Crystal; Case; measured; Theory; Theoretical band gap [eV]
(10-10) hexagonal GaN surface; t_film = 11.2 Å; bulk GaN (wurtzite, P63mc): band gap 3.4 eV (optical); HSE06@PBE; 2.64